With HSE06, we obtain for rhombohedral PbZnPAs (R3m) a mean atomic volume of 25.4 A^3/atom.

Calculations on rhombohedral magnesium cadmium zinc oxide Mg$_2$CdZnO$_4$ (R$\bar{3}$m) (+3% uniaxial strain parallel to [0001]) with r2SCAN yield a mean atomic volume of 10.5 A^3/atom.

With PET-OMAD-S (machine-learned potential), we obtain for monoclinic Al$_3$GaP$_3$As (Pm) a mean atomic volume of 21.0 A^3/atom.

Calculations on tetragonal Ba-Sr-Au compound Ba$_2$SrAu (P4/mmm) with BEEF-vdW yield a mean atomic volume of 46.2 A^3/atom.

Calculations on tetragonal Zn$_4$BeSTe$_4$ (I$\bar{4}$) with PBEsol yield a mean atomic volume of 24.7 A^3/atom.

With r2SCAN, we obtain for chalcopyrite-type ZnSiP$_2$ (external pressure of 5 GPa) a mean atomic volume of 18.0 A^3/atom.

With r2SCAN, we obtain for B2 AlRu (-1% equibiaxial strain in (110)) a mean atomic volume of 13.1 A^3/atom. Experiment gives unstrained AlRu (Pm-3m) a volume of 13.39 Å³/atom (diffraction).

With SevenNet-0 (machine-learned potential), we obtain for orthorhombic MgCd$_5$S$_4$Se$_2$ (Pmm2) a mean atomic volume of 26.9 A^3/atom.